Simulation summary

According to DFT (PBEsol), 4H-carborundum (remark: without LO-TO splitting) has a highest zone-center phonon of 908 cm-1. In experiments on SiC (3C (zinc blende), F-43m), the highest zone-centre phonon is 797.5 cm⁻¹ (292 K, FTIR reflectance).

At the GW (G0W0 from HSE06) level, AuBiS2 (R-3m) (+1.5% biaxial strain in the (0001) plane) shows a theoretical smallest direct gap of 2.228 eV.

According to DFT (PBEsol), rhombohedral ordered Mg0.5Zn0.5S0.75Te0.25 (R3m) (-0.75% biaxial strain in the (0001) plane) has an energy relative to the unstrained cell of 0.883 meV/atom and a mean in-plane stress, positive in tension of -0.826 GPa.

At the CHGNet 0.3.0 (machine-learned potential) level, rhombohedral ordered PbSe0.5Te0.5 (R-3m) (-1.5% biaxial strain in the (0001) plane) (remark: without LO-TO splitting) shows a highest zone-center phonon of 104 cm-1.